Computed values

compound; symmetry; system; method; result; observed
Ni3Ag2Cu3Al4; #156; -; vdW-DF-C09; DOS near EF (about ±0.4 eV) 0.403 states/eV per atom; -
MgCo2O3; Cmc21; -; PBEsol; formation energy -1.3 eV per atom; -
ZrVSe2Te2; #6; -; PBE+D3(BJ); "shortest Zr–neighbor distance in the first coordination shell 2.628 angstrom; maximum distance from Zr to its first-shell neighbors 2.887 angstrom"; -
gamma-AlH3; -; biaxially strained by -3% in the (010) plane; PBEsol; mean atomic volume 9 Å³/atom; unstrained AlH3 (Pnnm): volume 9.52 Å³/atom (293 K, diffraction)
YCI; -; two-dimensional (2D) nanosheet, ε_biax = -1.2% in plane; revPBE; work function φ 4.2 eV; -
CuIn5O8; F-43m; -; PBEsol; DOS near EF (about ±0.4 eV) 0.215 states/eV per atom; -
ordered Mg0.5Cd0.5Se; #160; at the lattice parameters of MgZnSe2; PET-MAD-S 1.6 (machine-learned potential); lowest zone-center optical phonon frequency (negative if imaginary) 26.72 1/cm; -
Mg2MnAs2O8; #14; -; PBE+U; mean atomic volume 14 Å³/atom; -
CrMoN2; #166; at the lattice parameters of CrNbN2; PBEsol; calculated VBM–CBM gap 0.0 eV; -
Sc2InN3; #164; -; PBE; "calculated density 5.675 g/cm3; avg. NN distance rNN 2.273 angstrom; unit-cell parameter a 3.255 angstrom; cell length c 7.870 angstrom; average nearest-neighbor distance at the 6-coordinate In site 2.336 angstrom"; -
Hf2Ta2NbC5; #166; -; SevenNet-l3i5 (machine-learned potential); elastic tensor component C44 191.5 GPa; -
Ga3AsSb2; #119; biaxially strained by +1.5% in the (001) plane; PBEsol; "unit-cell parameter a 4.290 angstrom; cell length c 17.57 angstrom; calculated density 5.417 g/cm3; avg. NN distance rNN 2.580 angstrom; shortest Ga–neighbor distance in the first coordination shell 2.524 angstrom; maximum distance from Ga to its first-shell neighbors 2.636 angstrom"; -
ordered Al0.5Ga0.5N; #156; -; HSEsol; calculated Eg (direct) 3.988 eV; -
CaMn2O4; #15; -; HSEsol; total magnetic moment per atom 0.0 Bohr magnetons per atom; -
ZrPtS4; P2/m; -4.5% biaxial strain in the (100) plane; PBE0@PBE; calculated VBM–CBM gap 1.3 eV; -
ScAlO3; R3m; -; MACE-MPA-0+D3(BJ) (machine-learned potential); mean atomic volume 11 Å³/atom; ScAlO3 (Pnma): volume 9.30 Å³/atom (293 K, diffraction)
mullite-type Bi2Al4O9; -; biaxially strained by +1% in the (001) plane; LAK; calculated VBM–CBM gap 3.4 eV; -
hexagonal FeGe; P6/mmm; spins alternating (0001) planes; LDA; mean atomic volume 13 Å³/atom; FeGe (P213): volume 12.89 Å³/atom (diffraction)
NbTe2; P63/mmc; -; PBE+D3(BJ); "DOS at the Fermi level 1.115 states/eV per atom; energy difference ΔE with respect to the octahedral 1T phase -7.59 meV per atom"; -
Sb2Te3; -; two-dimensional (2D) nanosheet, uniaxial strain εxx = +1.6%, x ∥ shortest lattice vector; PBE; calculated VBM–CBM gap 0.6 eV; -
ScLuO3; #156; biaxially strained by +2.4% in the (0001) plane; PBEsol; static dielectric constant ε0 24; -
ordered In0.5Al0.5P0.5Sb0.5; #25; (001) in-plane biaxial strain of +2%, no out-of-plane cell relaxation; revPBE+D3(BJ); lowest zone-center optical phonon frequency (negative if imaginary) 62.04 1/cm; -
ZrVSe4; #7; biaxially strained by +1.6% in the (001) plane; HSEsol; total magnetic moment per atom 0.2 Bohr magnetons per atom; -
hcp Pb; #194; -; PBEsol; mean atomic volume 30 Å³/atom; volume 29.31 Å³/atom (diffraction)
Ca3ZnSe4; #221; -; LDA; calculated VBM–CBM gap 0.0 eV; -
PbTiO3; Amm2; -; PBEsol; calculated Eg (direct) 2.264 eV; -
InSe; -; two-dimensional (2D) nanosheet; PBEsol; electron band mass 0.17 m_0; -
CdZnSi4O10; Amm2; -; r²SCAN; "calculated density 4.650 g/cm3; avg. NN distance rNN 1.737 angstrom; unit-cell parameter a 9.970 angstrom; b-axis lattice constant 3.087 angstrom; cell length c 10.45 angstrom; average nearest-neighbor distance at the 6-coordinate Si site 1.888 angstrom"; -
IrPt7; #65; -; RPBE; DOS near EF (about ±0.2 eV) 1.662 states/eV per atom; -
Co3Al4; #12; -; PBEsol; "calculated density 4.902 g/cm3; avg. NN distance rNN 2.376 angstrom; unit-cell parameter a 11.08 angstrom; b-axis lattice constant 3.868 angstrom; cell length c 4.780 angstrom; interaxial angle β in the conventional cell 109.6 degrees"; -
Pb2CGe; P3m1; -; PBEsol; formation energy 1.0 eV per atom; -
beta-NaS; -; biaxially strained by +2% in the (0001) plane; PBE+D3(BJ); electron band mass 0.58 m_0; -